Calculated properties

- Ti4Ir2Si3Ge (space group Amm2): PBEsol mean atomic volume 14.6 Å³ per atom
- Ba2SH2 (space group I4/mmm): PBEsol static k value 13.6
- Al2Ag2NiRhTi2 (space group P4mm): HSE06 (remark: doubtful: it includes the strain energy of another functional's geometry) energy relative to the P-4m2 ordering 53.72 meV atom⁻¹
- Co2ZrAs2 (space group P-3m1), using the ZrCo2P2 cell parameters: PBEsol+DMFT theoretical electronic band gap 0.00 eV
- Pb3Au2 (space group P63/mmc): vdW-DF mean atomic volume 30.0 Å³ per atom
- GaHf2C (space group R3m), at p = 2 GPa: AM05 (remark: doubtful: the average over energy may be far from the value at the Fermi level itself, and can even change the other way) DOS within ~0.2 eV of EF 0.277 states/eV per atom
- PdPtSi (space group Pnma): vdW-DF3-opt1 (remark: doubtful: it includes the strain energy of another functional's geometry) E_form -0.71 eV atom⁻¹
- CoTi2S4 (space group C2/m), at 6 GPa: PBEsol+DMFT theoretical electronic band gap 0.00 eV
- Mo2NbSe2Te4 (space group P3m1): r2SCAN+rVV10 DOS within ~0.2 eV of EF 0.492 states/eV per atom
- Ni3Co3FeMn (space group Cccm), ε_biax = +1% in the (001) plane: HSE06 DOS within ~0.4 eV of EF 0.258 states/eV per atom, spin polarisation of the electronic states near the Fermi level -16.94 %, maximum spin magnetic moment on a single atom 3.846 μB
- Mo2Nb3HfGe4 (space group Amm2): PET-OMat-S (machine-learned potential) minimum optical phonon frequency ω_min at the Γ point (imaginary modes negative) 89.87 cm^-1
- NiCoSi2 (space group Pmc21): r2SCAN theoretical electronic band gap 0.00 eV
- CoScBC (space group Pm), Pm atomic arrangement with 100% mixed pairs: r2SCAN+rVV10 E_form -0.39 eV atom⁻¹
- Zn2BeSe2Te (space group P3m1), ε_biax = +2.25% in the (10-10) plane, all other strains zero: r2SCAN electron effective mass 0.15 m0
- tellurantimony (antimony tritelluride): PET-OMat-S+D3(BJ) (machine-learned potential) mean atomic volume 32.0 Å³ per atom [measured: volume = 31.97 Å³/atom (302 K, diffraction)]
- Rb3CrH6 (space group Fm-3m): MACE-MPA-0 (machine-learned potential) speed of sound (longitudinal, polycrystalline) 3.589 km s⁻¹, isotropic aggregate VS 2.086 km s⁻¹, θD from elastic constants 263.9 K
- Al4Ga3Ba2Ge (space group P-4m2), ε_biax = +3% in the (001) plane: r2SCAN cell parameter a 4.735 Å, c 10.56 Å, mass density 4.657 g/cc, mean nearest-neighbour distance 2.840 Å, shortest Ga–neighbor distance in the first coordination shell 2.629 Å, maximum distance from Ga to its first-shell neighbors 2.732 Å
- CrRbS2 (space group C2/c): r2SCAN mean bond length between the S site and its 2 nearest neighbours 2.239 Å
- ZnIn2S4, sheet: PBEsol cell parameter a 3.862 Å, mean nearest-neighbour distance 2.412 Å, vertical distance between the top and bottom atoms 9.416 Å
- NiRh2Ru7 (space group P3m1): MACE-MPA-0 (machine-learned potential) mean atomic volume 13.7 Å³ per atom
- C6H14N4O6 (space group P21/c), +3% biaxial strain in the (100) plane: HSE06+D3 mean atomic volume 8.8 Å³ per atom [measured: unstrained C6H14N4O6 (P21/c): volume = 9.32 Å³/atom (200 K, diffraction)]
- Ir2Rh4Al3Ge3 (space group Pmmm): PBEsol (remark: without LO-TO splitting) maximum zone-center phonon frequency (no LO-TO splitting) 341 cm^-1
- WS2 (space group P-6m2), +1.5% biaxial strain in the (0001) plane, other dimensions held: HLE17 theoretical electronic band gap 1.09 eV [measured: WS2 (P-6m2): optical gap = 1.97 eV (film, 1 layer, optical absorption edge)]
- Al2NiCo (space group I4/mmm): revTPSS DOS within ~0.2 eV of EF 0.674 states/eV per atom